{"formula": "LaCdSi2", "sg": "P-3m1", "xc": "GGA-PBEsol", "formation energy per atom [eV per atom]": -0.40}
{"formula": "Sr4CdHgAs4", "sg": "Cm", "xc": "HSE06 hybrid DFT", "theoretical VBM–CBM gap [eV]": 0.86}
{"formula": "Ga2S3", "sg": "Imm2", "case": "+0.5% (001) biaxial strain", "xc": "evGW0@r²SCAN", "theoretical direct band gap [eV]": 3.347, "measured": "unstrained Ga2S3 (monoclinic, Cc): band gap 3.05 eV (single crystal, 300 K, thermoreflectance)"}
{"formula": "AuCu4Ag", "sg": "F-43m", "xc": "HSE06 hybrid DFT", "Voigt-Reuss-Hill Poisson ratio ν_VRH": 0.347, "polycrystalline P-wave velocity [km s⁻¹]": 3.940, "transverse wave speed cT in a polycrystalline solid [km s⁻¹]": 1.908, "elastic Debye temperature θD [K]": 265.3}
{"formula": "Sr2Cu", "sg": "I4/mmm", "case": "with the lattice vectors of Sr2Au", "xc": "GGA-PBEsol", "polarization-averaged intraband plasma energy [eV]": 4.001, "ħω_p,ab [eV]": 3.884, "Drude plasma energy ħω_p along the c axis [eV]": 4.225, "bulk resistivity × MFP, directional mean [10⁻¹⁶ Ω m²]": 15.52, "in-plane ρλ product [10⁻¹⁶ Ω m²]": 15.39, "out-of-plane (c-axis) ρλ product [10⁻¹⁶ Ω m²]": 15.77}
{"formula": "Nb2C", "sg": "P-3m1", "case": "+1.6% biaxial strain in the (10-10) plane", "xc": "GGA-PBEsol", "theoretical VBM–CBM gap [eV]": 0.00, "measured": "unstrained NbC0.5 (alloy, orthorhombic): band gap 0 eV (a metal, no gap)"}
{"formula": "SnPt3Ge2", "sg": "P6/mmm", "case": "with the lattice vectors of SnCo3Ge2", "xc": "HSE06 hybrid DFT", "theoretical VBM–CBM gap [eV]": 0.00}
{"formula": "CoPSe", "sg": "Pmn21", "xc": "MACE-MPA-0 (machine-learned potential)", "remark": "without LO-TO splitting", "ω_max(Γ) [1/cm]": 342}
{"formula": "Ag", "sg": "Fm-3m", "xc": "GGA-PBEsol", "density of states within about 0.2 eV of the Fermi energy [states/eV per atom]": 0.263, "mean Fermi velocity ⟨vF⟩ [10⁵ m/s]": 14.19, "polarization-averaged intraband plasma energy [eV]": 9.192, "bulk resistivity × MFP, directional mean [10⁻¹⁶ Ω m²]": 8.368, "measured": "plasma energy 9 eV"}
{"formula": "Cs2K2ZnBiP", "sg": "R3m", "xc": "rSCAN", "remark": "doubtful: it includes the strain energy of another functional's geometry", "mixing enthalpy with respect to R-3m Cs2K2ZnP2 and R-3m Cs2K2ZnBi2 [meV/atom]": 11.93}
{"formula": "Mg2Cd2ZnSe5", "sg": "I-4m2", "xc": "MVS", "theoretical direct band gap [eV]": 2.648}
{"formula": "PbHg2ZnSe4", "sg": "Pm", "xc": "r2SCAN meta-GGA", "electron effective mass [m_e]": 0.37}